## orthorhombic CS2 (Cmce), at 1 GPa
r2SCAN+D4 results
theoretical lowest direct bandgap: 2.967 eV

## monoclinic Y3PS2 (C2/m), C2/m order
DFT (PBEsol) results
volume per atom: 21 Å^3/atom

## Mo7Rh6 (R-3m)
r2SCAN meta-GGA results
density of states within about 0.4 eV of the Fermi energy: 0.859 states/eV per atom

## cubic MgMnCoPt (F-43m)
r2SCAN meta-GGA results
density of states within about 0.2 eV of the Fermi energy: 0.788 states/eV per atom
mean Fermi speed: 2.841 10⁵ m/s
DOS spin polarization near E_F: -56.44 %
arithmetic mean of the Voigt and Reuss shear moduli: 57.02 GPa
aggregate Young's modulus Y (VRH): 146.3 GPa
elastic stiffness c11: 150.9 GPa

## hexagonal MnB2 (P6/mmm)
rVV10+SOC results
density of states within about 0.4 eV of the Fermi energy: 0.285 states/eV per atom
largest single-site spin moment (m_max): 2.114 μ_B
highest atom-resolved orbital moment m_L in absolute value: 0.007 μ_B
experimental value: ordered moment 2.6 μB (for Mn, by neutron diffraction)

## tetragonal ordered PbSnS0.5Se1.5 (P4mm)
DFT (PBEsol) results
remark: without LO-TO splitting
ω_max(Γ): 164 cm-1

## tetragonal Ta4W (I4/m)
GAM results
volume per atom: 18 Å^3/atom

## orthorhombic Zr2NbPtS8 (Imm2)
DFT-LDA results
theoretical energy gap: 0.0 eV

## triclinic Cd2CoC10N4O8H14Cl4 (P-1)
DFT (PBEsol) results
remark: doubtful
lowest zone-center optical phonon frequency (negative if imaginary): 45.28 cm-1

## CuRhSnSe4 (Imma)
HSE06 hybrid DFT results
theoretical energy gap: 0.8 eV

## Y2SnTe4 (Cm)
PET-OMat-S (machine-learned potential) results
B_0: 29 GPa

## hexagonal UAu2 (P6/mmm)
r2SCAN meta-GGA results
remark: not the ground state; doubtful: it relaxed to a cell whose proportions differ from the given one's by over 8%; without LO-TO splitting
ω_max(Γ): 147 cm-1

## rhombohedral CrTlF6 (R-3), on the lattice of MoTlF6
HSE06 hybrid DFT results
largest single-site spin moment (m_max): 1.038 μ_B

## AgCoNi2 (Imm2)
DFT (PBEsol) results
theoretical density: 9.808 g/cm³
mean nearest-neighbour distance: 2.482 Å
lattice parameter along the a axis: 2.593 Å
lattice constant b: 8.342 Å
c: 4.448 Å
average of the 12 shortest interatomic distances from the Ag site: 2.587 Å

## monoclinic Pd6Ni (C2/m)
r2SCAN meta-GGA results
net magnetic moment μ: 0.5 μ_B/atom

## cubic GaCdBi2 (Fm-3m)
DFT (PBEsol) results
remark: doubtful
density of states within about 0.2 eV of the Fermi energy: 0.474 states/eV per atom
mean Fermi speed: 9.883 10⁵ m/s